At the PBEsol level, Br<sub>3</sub>Cd in C2 shows a calculated smallest valence-to-conduction band gap at the same k-point of 2.378 eV.
At the LAK level, BrH<sub>4</sub>K<sub>5</sub> in Immm shows a calculated smallest valence-to-conduction band gap at the same k-point of 4.077 eV.
At the HSE06 level, CdPbSe<sub>4</sub>Sn<sub>2</sub> in C2/m (+3% biaxial strain in the (010) plane) shows a calculated smallest valence-to-conduction band gap at the same k-point of 1.089 eV, a total energy per atom referenced to zero strain of 11.50 meV per atom and a mean in-plane normal stress in the tension-positive convention of 2.075 GPa.
According to r²SCAN+rVV10, GaNbO<sub>4</sub> in C2/m (+1.5% biaxial strain in the (010) plane) has a calculated smallest valence-to-conduction band gap at the same k-point of 4.317 eV.
At the r2SCAN level, ordered Hf<sub>0.25</sub>Zr<sub>0.25</sub>Ti<sub>0.5</sub>NiGe in Pm (+3.38% shear strain between [010] and [001]) shows a calculated smallest valence-to-conduction band gap at the same k-point of 0.631 eV.
According to HSE06, K<sub>2</sub>NbO<sub>6</sub>Sb in Fm-3m (on the lattice of K2NbBiO6) has a calculated smallest valence-to-conduction band gap at the same k-point of 3.069 eV.
At the DD-RSH-CAM level, BeCd<sub>2</sub>O<sub>3</sub> in Imm2 shows a calculated smallest valence-to-conduction band gap at the same k-point of 2.847 eV.
According to HSE06, Li3InAl2S6 in I-4 has a calculated smallest valence-to-conduction band gap at the same k-point of 4.261 eV.
According to HSE06, ordered Cs<sub>0.5</sub>Rb<sub>0.5</sub>Au in P4/mmm has a calculated smallest valence-to-conduction band gap at the same k-point of 1.767 eV.
According to MS1, ordered TiPtS<sub>3</sub>Te<sub>0.5</sub>Se<sub>0.5</sub> in Cm (on the lattice of Sn2Pt2S6TeSe) has a calculated smallest valence-to-conduction band gap at the same k-point of 0.502 eV.
According to HSE12, BeHg<sub>3</sub>Te<sub>4</sub> in I-42m has a calculated smallest valence-to-conduction band gap at the same k-point of 1.036 eV.
At the PBEsol0 level, ordered Sc<sub>0.5</sub>In<sub>0.5</sub>N in P-3m1 shows a calculated smallest valence-to-conduction band gap at the same k-point of 2.873 eV.
At the HSE12s level, Ag<sub>3</sub>SbTe<sub>4</sub> in I-42m (remark: doubtful) shows a calculated smallest valence-to-conduction band gap at the same k-point of 0.414 eV.
At the r²SCANh level, orthorhombic O<sub>5</sub>V<sub>2</sub> in Pmmn (+3% biaxial strain in the (100) plane) shows a calculated smallest valence-to-conduction band gap at the same k-point of 3.505 eV. In experiments on unstrained O5V2 (Pmmn), the smallest direct gap is 2.3 eV (powder, diffuse reflectance).
At the PBEsol0 level, stannite Cu<sub>2</sub>GeSe<sub>4</sub>Zn (-1.2% uniaxial strain along [100]) shows a calculated smallest valence-to-conduction band gap at the same k-point of 1.551 eV, a total energy per atom referenced to zero strain of 0.507 meV per atom and a stress along the uniaxial loading direction (positive for tension) of -0.623 GPa. Experiment gives unstrained Cu2GeSe4Zn (I-4) a band gap of 1.38 eV (powder, diffuse reflectance).
At the TASK level, ordered AlP<sub>0.5</sub>As<sub>0.5</sub> in P3m1 (-2.4% biaxial strain in the (0001) plane) shows a calculated smallest valence-to-conduction band gap at the same k-point of 3.718 eV.